Computed values

RuAg in P-6m2 by DFT (PBE) => computed electronic band gap 0.0 eV
rhombohedral Ga5AlAs3Sb3 in R3 by DFT (PBE) => computed electronic band gap 0.0 eV
W2MoO9 in Cmmm, -1.2% uniaxial strain along [010] by DFT (PBEsol) => computed electronic band gap 0.2 eV
rhombohedral PbB2GeO6 in R-3, -0.5% biaxial strain in the (0001) plane by HSE06@PBE => computed electronic band gap 5.1 eV
tetragonal SnZnO2 in P4mm, at 2 GPa by GW (G0W0 from PBE) => computed electronic band gap 1.7 eV
rhombohedral Hg6ZnSeTe6 in R3m, -1% uniaxial strain along [0001] by DFT (PBEsol) => computed electronic band gap 0.0 eV
triclinic AlBP2 in P1, Cm order by HSE06@PBE => computed electronic band gap 1.2 eV
trigonal Al2AsSb in P3m1, +1.5% uniaxial strain along [1-100] by PBE0 => computed electronic band gap 1.3 eV
WMoN2 in P63/mmc, +3% biaxial strain in the (0001) plane by DFT (r2SCAN) => computed electronic band gap 0.0 eV
orthorhombic La2GaAl2As in Imm2, +0.8% biaxial strain in the (001) plane by DFT (PBEsol) => computed electronic band gap 0.0 eV
monoclinic TaNbAsP in Cm by MS2 => computed electronic band gap 0.0 eV
tetragonal Fe3Co4Pt in I4/mmm by DFT (PBEsol) => computed electronic band gap 0.0 eV
orthorhombic Ti2NbVO8 in Cmm2, at 6 GPa by RPBE => computed electronic band gap 0.0 eV
rhombohedral NaInClI in R3m, at 2 GPa by DFT (PBE) => computed electronic band gap 2.2 eV
ScInGaAlO6 in R3, +3% biaxial strain in the (0001) plane by GW (G0W0 from PBE) => computed electronic band gap 4.3 eV
CaGa2P2 in P63/mmc, +1.6% biaxial strain in the (0001) plane by r²SCAN+D4 => computed electronic band gap 0.4 eV
cuprite-type argentous oxide by DFT (LDA) (remark: doubtful: the gap is so narrow that the bands may be crossed or inverted) => computed electronic band gap 0.1 eV; vs measured: band gap = 1.4 eV (direct, approximate)
hexagonal In2GaAlO6 in P-6m2, -0.5% biaxial strain in the (0001) plane by HSE06@PBE => computed electronic band gap 3.5 eV
monoclinic Mg3ZnS4 in C2/m, +1.2% biaxial strain in the (010) plane by DFT (PBEsol) => computed electronic band gap 1.5 eV
MoMnB4 in Pmmm by DFT (PBE) => computed electronic band gap 0.0 eV
cubic CaPbCrNbO6 in F-43m, on the lattice of SrPbCrNbO6 by DFT (PBE) => computed electronic band gap 0.8 eV
tetragonal ScAlN2 in P4/mmm by hybrid DFT (HSE06) => computed electronic band gap 1.8 eV
fluorite-type MgF2 in Fm-3m by GW (G0W0 from PBE) => computed electronic band gap 10.3 eV; vs measured: MgF2 (P42/mnm): band gap = 12.0 eV
monoclinic InGa2BN4 in Pm by optB88-vdW => computed electronic band gap 1.3 eV
Te6O11Br2 in Cmcm, +4.5% shear strain between [001] and [010] by HSE06@PBE => computed electronic band gap 3.6 eV
rhombohedral Mg2Zn5O7 in R3m by DFT (PBEsol) => computed electronic band gap 0.9 eV
orthorhombic Ni2GeSi in Pmc21, +2% biaxial strain in the (010) plane by DFT (PBEsol) => computed electronic band gap 0.0 eV
monoclinic WMoS2Se2 in Pm by GW (G0W0 from PBE) => computed electronic band gap 1.2 eV; vs measured: WMoS2Se2 (alloy, P63/mmc): optical gap = 1.74 eV (nanostructure, UV-Vis absorbance)
Nb4Te3SSe4, atomically thin sheet by hybrid DFT (HSE06) (remark: doubtful: the step to a band edge, which was taken from another method's bands, may not hold here) => computed electronic band gap 0.0 eV
B3 aluminium arsenide by DFT (PBE) => computed electronic band gap 1.5 eV; vs measured: band gap = 2.16 eV
Na3Ba3BiP2 in P-6, +5.4% shear strain between [0001] and [11-20] by HSE06@PBE => computed electronic band gap 1.1 eV
monoclinic In4P3As in Cm, -0.5% biaxial strain in the (010) plane by HSE06@PBE => computed electronic band gap 1.1 eV